First-principles data

r²SCAN gives GdMgTl (P63mc) a magnetic moment of 0.00 Bohr magnetons per atom.
r2SCAN+U+rVV10 predicts that TlFeCl6 (R-3) has a magnetic moment of 0.00 Bohr magnetons per atom.
r2SCAN+U gives trigonal SrFe₂Si₂O₈ (No. 147) a magnetic moment of 0.00 Bohr magnetons per atom.
r²SCAN predicts that ScAl (Cmcm) has a magnetic moment of 0.21 Bohr magnetons per atom.
r²SCAN predicts that rhombohedral Na₂MnH₂O (No. 160) has a magnetic moment of 0.00 Bohr magnetons per atom.
PBE+U gives orthorhombic MgMnO₂(OH)₂ (No. 43) a magnetic moment of 0.38 Bohr magnetons per atom.
r2SCAN+rVV10 predicts that tetragonal BaZn₂Sb₂ (No. 139) has a magnetic moment of 0.00 Bohr magnetons per atom.
r²SCAN gives trigonal U₂O₂Se (No. 164) a magnetic moment of 0.00 Bohr magnetons per atom.
r²SCAN predicts that orthorhombic Na₄NiO₄ (No. 63) has a magnetic moment of 0.00 Bohr magnetons per atom.
r²SCAN gives tetragonal Nb₄CoP (No. 124) a magnetic moment of 0.00 Bohr magnetons per atom.
r²SCAN gives tetragonal Mn₅Ir₃N (No. 123) a magnetic moment of 0.00 Bohr magnetons per atom.
When NiFeVO4 (spinel, Fd-3m) is measured, the saturation moment per atom is 0.1 μB (0 K). HSE predicts that NiFeVO4 (Imma) has a magnetic moment of 0.14 Bohr magnetons per atom.
r²SCAN gives YRhB4 (Pbam) a magnetic moment of 0.00 Bohr magnetons per atom.
r2SCAN+rVV10 predicts that orthorhombic RbTaS₃ (No. 36) has a magnetic moment of 0.00 Bohr magnetons per atom.
r²SCAN predicts that orthorhombic InSnI₃ (No. 63) has a magnetic moment of 0.00 Bohr magnetons per atom.
Experiment gives Mn0.5Cr0.5O2 (alloy, orthorhombically distorted rutile, CaCl2 type, Pnnm) a saturation moment per atom of 0.107 μB. r2SCAN+U predicts that MnCrO4 (P-421m) has a magnetic moment of 0.00 Bohr magnetons per atom.
r2SCAN+U gives Rb2ScCrF6 (Fm-3m) (remark: the magnetic order is undecided) a magnetic moment of 0.50 Bohr magnetons per atom.
GGA-PBE predicts that orthorhombic Mg₂MnN₃ (No. 36) has a magnetic moment of 0.00 Bohr magnetons per atom.
Experiment gives SrCoO3 (cubic perovskite, Pm-3m) a saturation moment per atom of 0.5 μB. r2SCAN+U predicts that tetragonal SrCoO₃ (No. 123) has a magnetic moment of 0.57 Bohr magnetons per atom.
r²SCAN gives monoclinic NaVSiO₅ (No. 9) a magnetic moment of 0.00 Bohr magnetons per atom.
r²SCAN predicts that orthorhombic ReMnB (No. 69) has a magnetic moment of 0.00 Bohr magnetons per atom.
r²SCAN gives hexagonal CrNiP₂ (No. 194) a magnetic moment of 0.00 Bohr magnetons per atom.
GGA-PBE predicts that orthorhombic LaFe₃Si₂ (No. 74) has a magnetic moment of 0.51 Bohr magnetons per atom.
HSE predicts that α-Sr₂VO₄ (No. 139) has a magnetic moment of 0.00 Bohr magnetons per atom.
As measured, Sr2CrOsO6 (R-3) has a saturation moment per atom of 0.022 μB (polycrystal, 4.5 K, vibrating-sample magnetometry up to 35 T). r2SCAN+U predicts that orthorhombic Sr₂CrOsO₆ (No. 51) has a magnetic moment of 0.00 Bohr magnetons per atom.
r2SCAN+U gives cubic CsCe₃Br₁₀ (No. 225) (remark: the magnetic order is undecided) a magnetic moment of 0.07 Bohr magnetons per atom.
GGA-PBE gives tetragonal EuGa₂ (No. 141) a magnetic moment of 2.38 Bohr magnetons per atom.
r²SCAN predicts that open-framework Si (Si24) (No. 63) has a magnetic moment of 0.00 Bohr magnetons per atom.
r²SCAN predicts that orthorhombic CaLuRu₂B₄ (No. 31) has a magnetic moment of 0.00 Bohr magnetons per atom.
r2SCAN+U gives Pb7Fe7F34 (P-1) (remark: the magnetic order is undecided) a magnetic moment of 0.12 Bohr magnetons per atom.
r²SCAN predicts that monoclinic Ca₄Gd₃At₁₇ (No. 8) (remark: the magnetic order is undecided) has a magnetic moment of 0.88 Bohr magnetons per atom.
r²SCAN gives tetragonal RhPdBi₄ (No. 97) a magnetic moment of 0.00 Bohr magnetons per atom.